Simulation summary

compound & symmetry & system & method & remark & result & experimental value \\
\hline
epsilon-FeSi & P213 & - & r2SCAN+rVV10 & - & volume per atom 10.6 Å³/atom & - \\
WSSe & P$\bar{3}$m1 & - & optB88-vdW & - & calculated VBM–CBM gap 0.21 eV & WSSe (P3m1): optical gap = 1.84 eV (film, 1 layer, photoluminescence band centre) \\
2H-SnS2 & P-3m1 & sheet, 1 layer & PBE+D3(BJ) & - & conduction band minimum below the vacuum level 5.21 eV & SnS2 (P-3m1): electron affinity = 4.16 eV (single crystal, 300 K, slight surface contamination, possible band bending, XPS and IPES) \\
CdHgTe$_2$ & P3m1 & (11$\bar{2}$0)-oriented surface, 6.9 Å thick layer & DFT-HSE06 & - & calculated E$_g$ (direct) 2.093 eV & - \\
GaAl$_3$Sb$_4$ & Amm2 & - & DFT-r2SCAN & - & formation enthalpy -0.25 eV per atom & - \\
monoclinic AlNbO$_4$ & C2/m & (001)-oriented surface, 6.2 Å thick layer & HSE06@PBE & - & calculated VBM–CBM gap 5.75 eV & - \\
TaSiC$_2$ & P6$_3$mc & - & DFT-PBEsol & - & electronic DOS in a window of about ±0.4 eV centered on the Fermi energy 0.353 states/eV per atom & - \\
NbWS4 & Cm & sheet, 1 layer & DFT-PBEsol & doubtful: it includes the strain energy of another functional's geometry & formation enthalpy -1.03 eV per atom & - \\
W$_2$Mo$_2$S$_5$Se$_3$ & P3m1 & neutral molybdenum monovacancy ($\mathrm{V_{Mo}}$) (site 1 of 2), 36-atom supercell & r2SCAN+D3(BJ) & - & mean outward displacement of first-shell atoms from the defect site 0.093 Å; largest host-atom relaxation distance 0.167 Å & - \\
Mo2S3Se & Imm2 & - & HSE06@PBE & - & calculated largest gap near E$_F$ 1.240 eV; calculated energy of the lowest unoccupied state relative to the highest occupied state 1.240 eV & Mo2S3Se (alloy, P63/mmc): optical gap = 1.79 eV (1 layer, photoluminescence) \\
BiBr3 & C2/m & Sn substituting for Bi, 1 in 8 & HSE06@PBE & - & calculated largest gap near E$_F$ 1.584 eV; calculated energy of the lowest unoccupied state relative to the highest occupied state 0.753 eV; net magnetic moment of the simulation cell (spin only) 1 μB; largest local spin magnetic moment μ$_{spin}$ 0.213 μB & - \\
alpha-PbO2-type GeO2 & Pbcn & - & DFT-r2SCAN & - & m$_e$* 0.24 mₑ & - \\
In2GaAsSb2 & Imm2 & (010) surface, 13.5 Å film & PBE+D3 & - & WF 4.49 eV & - \\
6H-ZnS & P63mc & (10-10) surface, 4.4 Å film & HSE06@PBE & - & calculated VBM–CBM gap 1.80 eV & bulk ZnS (6H, P63mc): band gap = 3.84 eV \\
GaS & - & bismuth dopant on a sulfur site ($\mathrm{Bi_{S}}$) in a sheet, 1 in every 18 substituted & DFT-PBEsol & - & largest local spin magnetic moment μ$_{spin}$ 0.203 μB & - \\
Ni2Cu5 & R-3m & - & EAM (force field) & - & G$_{VRH}$ 58.50 GPa; Hill-averaged Young's modulus 155.1 GPa; elastic modulus C$_{11}$ 247.4 GPa; elastic modulus C$_{12}$ 106.8 GPa; elastic modulus C$_{13}$ 85.82 GPa; elastic modulus C$_{33}$ 281.0 GPa & - \\